Crystal, Space group, Case, Theory, Remark, Result, experimental value
tetragonal TiV2O6, P42/mnm, -, r²SCAN, -, atomic volume 10 Å³/atom, -
trigonal Rb3Lu3Te2S4, P-3m1, -, DD-r²SCANH with spin-orbit coupling, -, calculated band-gap energy 1.4 eV, -
Mn2Fe2O5, Cmcm, -, r²SCAN+rVV10, -, calculated band-gap energy 0.0 eV, -
triclinic Li3FeH7, P1, -, r²SCAN, -, net spin moment 0.0 μ_B/atom, -
tetragonal RbFeBeAs2, P42/mmc, -, r²SCAN+rVV10, -, calculated band-gap energy 0.4 eV, -
InAlP2, Pmn21, -, r²SCANh, -, atomic volume 23 Å³/atom, -
β-chromium(II) diphosphate, -, -, r²SCAN+rVV10, -, atomic volume 12 Å³/atom, "Cr2P2O7 (C2/c): volume = 11.83 Å³/atom (140 K, diffraction)"
rhombohedral Ba3H5Cl, R3m, -, HSE06, -, calculated band-gap energy 1.9 eV, -
triclinic AlV5O10, P-1, -, r²SCAN+U, -, formation energy per atom -2.6 eV atom⁻¹, -
tetragonal Ga4AlAs5, I-4, -, DD-r²SCANH with spin-orbit coupling, -, "bandgap difference (lowest direct − fundamental, DD-r2SCANH) 0.00 eV", -
Eu2ON, P4/mmm, -, r²SCAN, -, formation energy per atom -2.1 eV atom⁻¹, -
Fe3Co3Pt2, P-6m2, -, r²SCAN, -, atomic volume 13 Å³/atom, -
orthorhombic Li2B2S5, Fmm2, -, r²SCAN, -, bulk modulus B 22 GPa, -
orthorhombic YCo2, Cmcm, -, PBE, -, atomic volume 17 Å³/atom, YCo2 (Fd-3m): volume = 15.65 Å³/atom (diffraction)
cubic Cs2TlPI6, Fm-3m, -, HSE06, -, calculated band-gap energy 1.0 eV, -
Ag2MgHfO4, C2/c, -, PBE, -, formation energy per atom -2.0 eV atom⁻¹, -
monoclinic TlMoF6, C2/m, -, r²SCAN+U, the magnetic order is undecided, net spin moment 0.1 μ_B/atom, -
monoclinic Li2MgTiO4, P21/c, -, r²SCAN, -, atomic volume 11 Å³/atom, -
hollandite KV4O8, -, "bands: r2scan, kelvin: 600", "r²SCAN+DMFT on the frontier bands at 600 K, paramagnetic", -, band gap in the paramagnetic state (frontier-band DMFT) 0.0 eV; screened local moment along a single axis in paramagnetic frontier-band DMFT 1.1 Bohr magnetons, -
Hf6Co16Ge7, Fm-3m, -, r²SCAN, -, atomic volume 13 Å³/atom, -
LiMgNi6C2, Fm-3m, -, PBE, -, atomic volume 11 Å³/atom, -
As2O3, Ima2, -, PBE, -, atomic volume 14 Å³/atom, "As2O3 (P21/c): volume = 16.25 Å³/atom (100 K, diffraction)"
monoclinic potassium tetrafluoroiodate, C2/m, -, PBE0, -, formation energy per atom -2.0 eV atom⁻¹, -
monoclinic NaLuO2, C2/m, -, r²SCAN, -, ρ_calc 7.48 g/cm³; decomposition energy (negative if stable) 5 meV per atom; cohesive energy (E_coh) 5.83 eV atom⁻¹, -